Simulation summary

When RuW₃Ni₂Co₂Al₈ (#69) is calculated with MACE-MPA-0 (machine-learned potential) (remark: doubtful: it relaxed to a cell whose proportions differ from the given one's by over 8%), the heat of formation is -0.33 eV atom⁻¹.
When stannite-type Cu₂CdSnTe₄ (+3% uniaxial strain parallel to [110]) is calculated with GGA-PBEsol, the strain energy per atom is 4.256 meV atom⁻¹ and the uniaxial stress σ (positive in tension) is 1.585 GPa.
When HfPdSb (#189) ((0001)-plane biaxial strain: +1%) is calculated with r²SCAN, the (0001) out-of-plane strain is -1.249 %.
When LiBa₂CuO₄ (#123) is calculated with PBEsol+DMFT, the computed E_gap is 1.50 eV.
When CrFeH (#51) is calculated with rVV10, the DOS near EF (about ±0.2 eV) is 0.780 states/eV per atom.
We ran HSE on LiAgCrO4 (I-4) (+1.2% uniaxial strain along [001]) and found that its V/N is 15.0 Å³ per atom.
We ran r²SCAN on Al₅Sb₃Se₃ (#25) (+0.8% uniaxial strain parallel to [010]) and found that its hole effective mass mh* harmonically averaged over directions is 0.286 m_e, its strain energy per atom is 0.414 meV atom⁻¹ and its uniaxial stress σ (positive in tension) is 0.588 GPa.
We ran GGA-PBEsol on Be₂Pb₅S₅Se₂ (#8) and found that its heat of formation is -0.53 eV atom⁻¹.
When ErAuAg₄ (#216) is calculated with HSE (remark: not the ground state), the computed E_gap is 0.00 eV.
When zirconia (#29) (under +1.5% shear between [010] and [100]) is calculated with rigid-ion Morse (force field), the strain energy per atom is 1.342 meV atom⁻¹ and the shear component of the stress tensor is 2.512 GPa.
We ran r²SCAN on K₂SrZn₂Se₃S (#1) (P1 ordered phase, 44% dissimilar pairs) and found that its CBM effective mass is 0.27 m_e.
We ran MACE-MPA-0+D3(BJ) (machine-learned potential) on Se (R-3m) and found that its V/N is 24.6 Å³ per atom. Experimentally, Se (P21/c) has a volume of 29.25 Å³/atom (150 K, diffraction).